C12H14FeN4O6 (P-1): theory against experiment

Volume: calculated: r2SCAN+rVV10 9.2 Å³/atom | experiment: 9.95 Å³/atom (298 K, diffraction)